Calculated properties

1. magnesium orthosilicate (Pbam, orthorhombic): r²SCAN calculated smallest direct gap 5.531 eV [measured: Mg2SiO4 (forsterite, Pnma): band gap 8.7 eV (300 K, normal-incidence specular reflectance)]
2. zinc-blende Sn0.5Ge0.5: PBE+SOC density of states within about 0.2 eV of the Fermi level 0.059 states/eV per atom
3. AlInScN3 (P3m1, trigonal): GGA-PBEsol elastic constant C33 439.1 GPa, elastic constant C44 112.4 GPa
4. yttrium oxide (R-3c, rhombohedral), at 2 GPa: HSE06@PBE calculated band gap 6.16 eV [measured: Y2O3 (cubic, Ia-3) at ambient pressure: band gap 5.6 eV]
5. ordered Ge1.5Sn1.5N4 (R3, rhombohedral): DFT-LDA mean electron effective mass 0.13 electron masses
6. MnCuSb (I-4m2, tetragonal): GGA-PBEsol volume 17.8 Å³ per atom
7. BaCaSn2O6 (P4/mmm): GGA-PBE density 6.040 g/cm³, mean distance to the nearest neighbour 2.219 Å, lattice constant a 4.127 Å, lattice constant c 8.246 Å, mean distance from the Sn site to its 6 nearest neighbours 2.063 Å
8. platinum: GFN1-xTB (tight binding) volume 17.3 Å³ per atom [measured: volume 15.09 Å³/atom (diffraction)]
9. Cd2PbSnS4 (Cmmm), on the lattice of Hg2PbSnS4: DFT-LDA calculated band gap 0.00 eV
10. ZnPbTe2 (P3m1, trigonal): r²SCAN (remark: doubtful: it includes the strain energy of another functional's geometry) formation energy -0.39 eV per atom
11. SnGe5 (Imm2, orthorhombic), under biaxial strain of +2.4% in the (100) plane: rev-vdW-DF2 density of states within about 0.2 eV of the Fermi level 0.081 states/eV per atom, energy relative to the unstrained cell 10.29 meV/atom, mean in-plane stress, positive in tension 2.537 GPa
12. InAlV2O8 (P-3m1): PBE+U net magnetic moment 0.00 μB per atom
13. TiNb2TaC4 (P2/m), +3.6% uniaxial strain along [010]: PET-MAD-S 1.6 (machine-learned potential) lowest optical phonon at the zone centre (negative if imaginary) 96.45 cm⁻¹
14. Pt3PdGe2Si2 (Pm), +1.5% biaxial strain in the (010) plane: DFT-LDA volume 15.4 Å³ per atom
15. AlSb (F-43m): DFT-LDA volume 28.4 Å³ per atom [measured: volume 28.86 Å³/atom (diffraction)]
16. NbTiSi2 (Cmmm), on the lattice of HfTiSi2: r²SCAN calculated band gap 0.00 eV
17. Sn2Mn3Re3 (Pm, monoclinic): DFT-LDA density of states within about 0.2 eV of the Fermi level 0.824 states/eV per atom, spin polarisation near the Fermi level 18.44 %, largest spin moment on one atom 2.463 μB
18. Pt6MgCaO8 (Pm-3, cubic), under biaxial strain of +1% in the (110) plane: GGA-PBE density 11.41 g/cm³, mean distance to the nearest neighbour 2.108 Å, shortest distance from Ca to its first shell of neighbours 2.571 Å, longest distance from Ca to its first shell of neighbours 2.712 Å, strain normal to the (110) plane -1.388 %
19. ZrSiO (P4/nmm, tetragonal): PW91 (remark: doubtful: it includes the strain energy of another functional's geometry) formation energy -1.81 eV per atom
20. SnC (R-3m): GGA-PBE (remark: without LO-TO splitting) highest zone-center phonon frequency 800 cm⁻¹
21. cadmium gallate (Cc, monoclinic): GGA-PBE hole mass (harmonic mean over directions) 0.865 m_e
22. HfZrS4, sheet: r²SCAN lattice constant a 3.664 Å, lattice constant b 6.349 Å, mean distance to the nearest neighbour 2.546 Å, height between the outermost atoms 2.872 Å
23. rock-salt scandium arsenide (Fm-3m, cubic), under biaxial strain of +2% in the (001) plane: r²SCAN (remark: without LO-TO splitting) highest zone-center phonon frequency 244 cm⁻¹
24. MoSiC2 (P-4m2), +1% biaxial strain in the (001) plane: DFT-LDA volume 11.7 Å³ per atom